formula, space group, method, volume [Å³/atom], experimental value
CuO, P42/mmc, SevenNet-l3i5 (machine-learned potential), 11.1, CuO (C2/c): volume = 10.13 Å³/atom (diffraction)